Calculated properties

We ran PBEsol on the (110) surface of tetragonal V$_{2}$FeNiSn$_{2}$ (I$\bar{4}$2d) (6.1 Å film) (remark: doubtful) and found that its largest atomic spin magnetic moment is 1.328 μB.
We ran PBEsol on trigonal barium manganese niobate (P$\bar{3}$m1) and found that its largest atomic spin magnetic moment is 4.169 μB. When it is measured, the ordered moment is 4.91 μB (for Mn, 1.5 K, neutron powder diffraction).
When monoclinic manganese pyroarsenate (C2/m) is calculated with PBEsol (remark: not the ground state; doubtful: the result may have an error that comes from the set-up or the analysis), the largest atomic spin magnetic moment is 4.253 μB.
When monoclinic Ca$_{2}$RuAg$_{3}$O$_{6}$ (C2/m) is calculated with GAM (remark: not the ground state), the largest atomic spin magnetic moment is 2.070 μB.
We ran PBEsol on rhombohedral CrGaB$_{2}$O$_{6}$ (R$\bar{3}$) and found that its largest atomic spin magnetic moment is 2.804 μB.
When tetragonal CsK$_{2}$OsO$_{4}$ (I$\bar{4}$m2) is calculated with HSE06, the largest atomic spin magnetic moment is 0.618 μB.
When a Mn substitutional on Mg (Mn$_{Mg}$) (4-fold site) in majindeite (Mg$_{2}$Mo$_{3}$O$_{8}$) (1 in 4) is calculated with HSE06 (remark: doubtful: this method may have relaxed the cell to another structure than the given one), the largest atomic spin magnetic moment is 4.169 μB.
When ZrMn6AlSn5 (P-6m2) is calculated with AM05, the largest atomic spin magnetic moment is 2.175 μB.
When a neutral N interstitial in Mo2Rh5Co (Amm2) (32-atom cell) is calculated with HISS, the largest atomic spin magnetic moment is 2.331 μB.
We ran PBEsol on La2NiGaO6 (C2/m) and found that its largest atomic spin magnetic moment is 0.757 μB.
When neutral He in an interstitial position (He$_{i}$) in trigonal KAgRuF$_{6}$ (P312) (27-atom cell) is calculated with mBEEF (remark: doubtful: the cells may differ in a second way, such as a distortion that only some of them made, so their differences needn't come from the stated change), the largest atomic spin magnetic moment is 1.621 μB.
When neutral H in an interstitial position (H$_{i}$) in monoclinic Cs$_{2}$PaF$_{7}$ (C2/c) (40-atom cell) is calculated with r²SCAN (remark: doubtful: differences from other cells or methods may come from unequal k-meshes, smearings or other settings), the largest atomic spin magnetic moment is 0.382 μB.
When the (11$\bar{2}$0) surface of trigonal SrRuOsO$_{6}$ (P312) (10.5 Å film) is calculated with mBEEF (remark: doubtful), the largest atomic spin magnetic moment is 1.570 μB.
We ran AM05+U on tetragonal nickel tantalate (P4$_{2}$/mnm) and found that its largest atomic spin magnetic moment is 1.789 μB. Experiment gives it an ordered moment of 1.93 μB (tri-rutile, for Ni, 2 K, neutron powder diffraction).
We ran PBEsol+U on H6Cu3ZnO6Cl2 (P-3m1) and found that its largest atomic spin magnetic moment is 0.700 μB.
When Zn3CoF8 (C2/m) is calculated with r2SCAN+rVV10, the largest atomic spin magnetic moment is 2.765 μB.
We ran r²SCAN on trigonal BaRhBiO$_{6}$ (P312) and found that its largest atomic spin magnetic moment is 0.981 μB.
We ran PBEsol on rhombohedral La$_{3}$Mn$_{2}$Sb$_{3}$O$_{14}$ (R$\bar{3}$m) and found that its largest atomic spin magnetic moment is 4.419 μB.
We ran HSE06 on the (0001) surface of rhombohedral Fe$_{4}$Co$_{3}$ (R$\bar{3}$m) (17.0 Å film) and found that its largest atomic spin magnetic moment is 3.423 μB.
When Mn2SnS6 (C2/m) is calculated with rVV10, the largest atomic spin magnetic moment is 2.865 μB.
When monoclinic FeSb$_{2}$F$_{8}$ (C2/m) is calculated with PBEsol, the largest atomic spin magnetic moment is 3.495 μB.
When the (11-20) surface of KCrS2 (P-3m1) (5.4 Å film) is calculated with HSE06, the largest atomic spin magnetic moment is 2.886 μB.
We ran mBEEF on a Cd substitutional on Al (Cd$_{Al}$) in cubic Cs$_{2}$LiAlCl$_{6}$ (Fm$\bar{3}$m) (1 in 4) and found that its largest atomic spin magnetic moment is 0.039 μB.
We ran PBEsol on MnGa2S3Te (P1) and found that its largest atomic spin magnetic moment is 4.086 μB.
We ran HSE06+D3(BJ) on Hf2VPtSe6Te2 (Pm) and found that its largest atomic spin magnetic moment is 1.923 μB.
When the (001) surface of tetragonal Ba$_{2}$MnO$_{4}$ (I4/mmm) (13.1 Å film) is calculated with HSE06 (remark: not the ground state), the largest atomic spin magnetic moment is 2.740 μB.
When the (10-11) surface of Sc6ReO12 (R-3) (11.7 Å film) is calculated with HISS, the largest atomic spin magnetic moment is 0.510 μB.
When rhombohedral nickel oxide (R$\bar{3}$m) is calculated with PBEsol, the largest atomic spin magnetic moment is 1.304 μB. In the lab, NiO (R-3m) shows an ordered moment of 2 μB (rhombohedral, for Ni, neutron diffraction).
When rhombohedral BaB$_{2}$VO$_{6}$ (R$\bar{3}$) is calculated with r²SCAN, the largest atomic spin magnetic moment is 0.891 μB.
When W substituting for Bi in Bi4Si3O12 (I-43d) (1 in 8) is calculated with r²SCAN (remark: doubtful: the result may have an error that comes from the set-up or the analysis), the largest atomic spin magnetic moment is 1.573 μB.
We ran HSE06 on NiV2O6 (Amm2) and found that its largest atomic spin magnetic moment is 1.736 μB.
When the (001) surface of tetragonal CrAl$_{8}$ (I4/mmm) (3.9 Å film) is calculated with r2SCAN+rVV10, the largest atomic spin magnetic moment is 3.787 μB.